First-principles data

CaInAlO4 in R3m; MACE-MPA-0 (machine-learned potential) (remark: without LO-TO splitting); highest zone-center phonon 682 cm-1
Cd2HgZn2S5 in R3m; PET-MAD-S 1.6 (machine-learned potential) (remark: without LO-TO splitting); highest zone-center phonon 336 cm-1
ordered InSe0.5S0.5 in P-3m1; revPBE+D3(BJ) (remark: without LO-TO splitting); highest zone-center phonon 279 cm-1
MnFe2Co in P4mm; PET-OMat-S (machine-learned potential) (remark: without LO-TO splitting); highest zone-center phonon 277 cm-1
Sc5InN6 in C2/m; PBE (remark: without LO-TO splitting); highest zone-center phonon 606 cm-1
Hf4CN3 in C2/m; SevenNet-0 (machine-learned potential) (remark: without LO-TO splitting); highest zone-center phonon 584 cm-1
CoFeO2 in P4/mmm; PBEsol (remark: not the ground state; without LO-TO splitting); highest zone-center phonon 433 cm-1
NiCoFe in P3m1; PET-OMat-S (machine-learned potential) (remark: without LO-TO splitting); highest zone-center phonon 268 cm-1
beta-tritin tetranitride; PBE (remark: without LO-TO splitting); highest zone-center phonon 728 cm-1
InNi2YLu in Amm2; MACE-MPA-0 (machine-learned potential) (remark: without LO-TO splitting); highest zone-center phonon 200 cm-1
InAlO3 in R3c; PBE (remark: without LO-TO splitting); highest zone-center phonon 656 cm-1
ordered Hf0.5Zr0.5N in P-6m2; PET-OMat-S (machine-learned potential) (remark: without LO-TO splitting); highest zone-center phonon 625 cm-1
Pb3CdRh2 in Fmm2; MACE-MPA-0 (machine-learned potential) (remark: without LO-TO splitting); highest zone-center phonon 137 cm-1
PtSnS2Se2 in P2/m; LDA (remark: without LO-TO splitting); highest zone-center phonon 310 cm-1
ordered Sr0.5Ca0.5H2 in Pmc21; PET-MAD-S 1.6 (machine-learned potential) (remark: without LO-TO splitting); highest zone-center phonon 1141 cm-1
ScSbSe2Te in R3m; PBE+D3(BJ) (remark: without LO-TO splitting); highest zone-center phonon 255 cm-1
Al2GaAsSb2 in Imm2; MACE-MPA-0 (machine-learned potential) (remark: without LO-TO splitting); highest zone-center phonon 316 cm-1
SnCuAgSe3 in Cm; PET-MAD-S 1.6 (machine-learned potential) (remark: without LO-TO splitting); highest zone-center phonon 230 cm-1
InGa2As2Sb in P3m1; PBE (remark: without LO-TO splitting); highest zone-center phonon 235 cm-1
GdYSb2 in R-3m; PET-OMat-S (machine-learned potential) (remark: without LO-TO splitting); highest zone-center phonon 160 cm-1
InMo3Te3 in P63/m; r2SCAN (remark: without LO-TO splitting); highest zone-center phonon 279 cm-1
potassium lutetium tetrafluoride in R-3m; PET-MAD-S 1.6 (machine-learned potential) (remark: without LO-TO splitting); highest zone-center phonon 464 cm-1
magnesium metasilicate in R3c; PBE (remark: without LO-TO splitting); highest zone-center phonon 807 cm-1 [observed: MgSiO3 (R-3): highest zone-centre phonon 802 cm⁻¹ (powder, 293 K, Raman spectroscopy)]
Al2In3As4Sb in R3m; PET-OMat-S (machine-learned potential) (remark: without LO-TO splitting); highest zone-center phonon 341 cm-1